DFT results

compound & symmetry & case & functional & atomic volume [Å³/atom] & measured \\
\hline
delafossite PtCoO$_{2}$ & - & biaxially strained by +2.4% in the (0001) plane & r²SCAN & 10.6 & - \\
white P & P-1 & at 0.5 GPa & r2SCAN+D3(BJ)-ATM & 25.0 & P (P-1) at ambient pressure: volume = 26.47 Å³/atom (158 K, diffraction) \\